Calculated properties

## LuRhH6 (space group R-3m)
DD-RSH-CAM results
calculated smallest direct gap: 3.015 eV

## TaS2 (tantalum(IV) sulfide) (space group Pa-3)
HSE12s results
density of states within about 0.4 eV of the Fermi level: 0.635 states/eV per atom

## Ti4CuAl (space group P4/mmm)
optB88-vdW results
density of states within about 0.2 eV of the Fermi level: 0.916 states/eV per atom

## Ba3GeSe4 (space group P4/mmm), on the lattice of Ba3GeS4
r2SCAN meta-GGA results
onset of strong absorption (10 per μm): 1.595 eV
reflectance at 589 nm: 34.97 %
refractive index at 589 nm: 3.401
extinction coefficient at 589 nm: 1.244
refractive index at 193 nm: 2.101
extinction coefficient at 193 nm: 1.387

## GeTe3 (space group P4/mmm)
HSE12s results
calculated band gap: 0.00 eV

## In3Ga3P2As4 (space group P3m1), +0.8% biaxial strain in the (11-20) plane
r2SCAN meta-GGA results
lattice constant a: 4.121 Å
lattice constant c: 20.49 Å
density: 5.075 g/cm³
mean distance to the nearest neighbour: 2.489 Å
shortest distance from Ga to its first shell of neighbours: 2.381 Å
longest distance from Ga to its first shell of neighbours: 2.514 Å

## PdCrTe4 (space group P2/m)
r2SCAN+rVV10 results
calculated band gap: 0.00 eV

## ErPtO2 (space group R-3m)
TM results
net magnetic moment: 0.76 μB/atom

## TaMo2W3Al2 (space group C2)
optB88-vdW results
formation energy: -0.14 eV/atom

## BaSrZr2O6 (space group Imm2), +2% uniaxial strain along [100], other dimensions held
r2SCAN meta-GGA results
mean distance to the nearest neighbour: 2.217 Å
shortest distance from O to its first shell of neighbours: 2.094 Å
longest distance from O to its first shell of neighbours: 2.126 Å

## Ti3Co2NiSi3 (space group Cm), +0.75% biaxial strain in the (001) plane
GGA-PBEsol results
density of states within about 0.2 eV of the Fermi level: 0.630 states/eV per atom
energy relative to the unstrained cell: 1.023 meV/atom
mean in-plane stress, positive in tension: 1.426 GPa

## CO (carbon monoxide) (space group Pnma), at 0.5 GPa
evGW0@PBEsol results
remark: doubtful: the result may owe much to the strain of another method's geometry
reflectance at 589 nm: 1.990 %
refractive index at 589 nm: 1.329
refractive index at 193 nm: 1.373
extinction coefficient at 193 nm: 0.000
measured: CO (P213): refractive index 1.3 (film, at 632.8 nm, 20 K, laser interferometry)